Calculated properties

1. RbCu2VS4 in Ama2: HSEsol heat of formation -1.0 eV atom⁻¹
2. antifluorite Li2Te in Fm-3m: DFT (PBEsol) heat of formation -1.0 eV atom⁻¹; vs measured: formation enthalpy = -85 kcal/mol (298 K)
3. full-Heusler Pd2HfGa: rVV10 heat of formation -0.7 eV atom⁻¹
4. paraelectric SbSI: r²SCAN0 heat of formation -0.4 eV atom⁻¹; vs measured: SbSI (phase not stated): formation enthalpy = -25.4 kcal/mol (vapour pressure measurement)
5. hexagonal Pd2Ge in P-62m: revPBE heat of formation -0.5 eV atom⁻¹
6. C15 ZrCr2 in Fd-3m: r²SCANh heat of formation 0.1 eV atom⁻¹
7. rock-salt PrAs: BLYP heat of formation -1.5 eV atom⁻¹; vs measured: formation enthalpy = -73.4 kcal/mol (NaCl structure)
8. Cs2Ba3(P2O7)2 in P212121: RPBE heat of formation -2.5 eV atom⁻¹
9. KIO4 in I41/a: r²SCANh heat of formation -0.7 eV atom⁻¹; vs measured: formation enthalpy = -467.2 kJ/mol (298 K)
10. monazite LaPO4: HSEsol heat of formation -3.3 eV atom⁻¹; vs measured: formation enthalpy = -1994 kJ/mol, or -3.445 eV/atom (powder, 298 K, oxide melt solution calorimetry)
11. SbF3 in Ama2: DFT (PBEsol) heat of formation -2.3 eV atom⁻¹; vs measured: formation enthalpy = -915.5 kJ/mol, or -2.372 eV/atom (orthorhombic, 298 K)
12. IrSe2 in Pnma: HSEsol heat of formation -0.5 eV atom⁻¹
13. elpasolite Cs2NaFeCl6: RPBE heat of formation -1.5 eV atom⁻¹
14. La2Hf2O7 pyrochlore: RPBE heat of formation -3.4 eV atom⁻¹
15. ZrTe3O8 in Ia-3: HSE06, corrected for spin-orbit coupling heat of formation -1.6 eV atom⁻¹
16. L21 Pd2TiSn: vdW-DF-cx heat of formation -0.6 eV atom⁻¹
17. LaRhO3 in Pnma: r2SCAN meta-GGA heat of formation -2.4 eV atom⁻¹
18. Rb2CO3 in P21/c: DFT (PBE) heat of formation -1.7 eV atom⁻¹; vs measured: formation enthalpy = -269.6 kcal/mol, or -1.949 eV/atom (298 K)
19. Ba(IO3)2·H2O in C2/c: r²SCAN0 heat of formation -1.1 eV atom⁻¹; vs measured: formation enthalpy = -1337 kJ/mol for Ba(IO3)2(H2O) (monoclinic, 298 K)
20. rutile ZnF2: DFT (PBE) heat of formation -2.3 eV atom⁻¹; vs measured: formation enthalpy = -764.4 kJ/mol (298 K, fluorine bomb calorimetry)
21. α-BeSO4: r2SCAN meta-GGA heat of formation -2.0 eV atom⁻¹; vs measured: formation enthalpy = -288.05 kcal/mol, or -2.0818 eV/atom (α, 298 K)
22. EuBiW2O9 in Pnma: PBE+U heat of formation -2.3 eV atom⁻¹
23. tetragonal Cd3P2: r²SCAN+D3 heat of formation -0.1 eV atom⁻¹; vs measured: formation enthalpy = -120 kJ/mol (298 K, thermochemical tables)
24. BaSnS2 in P21/c: HSE06, corrected for spin-orbit coupling heat of formation -1.4 eV atom⁻¹
25. zinc-blende AgI: r²SCAN+D4 heat of formation -0.3 eV atom⁻¹; vs measured: formation enthalpy = -14.91 kcal/mol (zinc blende (γ))
26. chalcopyrite CuFeS2: r²SCAN0 heat of formation -0.7 eV atom⁻¹; vs measured: formation enthalpy = -194.9 kJ/mol (chalcopyrite, 298.15 K)
27. PdCrO2 in R-3m: PBE0 heat of formation -1.7 eV atom⁻¹
28. ordoñezite (ZnSb2O6): r²SCANh heat of formation -1.6 eV atom⁻¹
29. AgPd(IO3)3 in P-1: optB88-vdW heat of formation -0.4 eV atom⁻¹
30. orthorhombic GdFeO3: DFT (PBE) heat of formation -2.4 eV atom⁻¹; vs measured: formation enthalpy = -1370 kJ/mol (compiled experimental thermochemistry)
31. post-perovskite CaIrO3: rev-vdW-DF2 heat of formation -1.9 eV atom⁻¹
32. monoclinic CuO in C2/c: optB86b-vdW heat of formation -0.7 eV atom⁻¹; vs measured: formation enthalpy = -157.3 kJ/mol (tenorite, 298 K)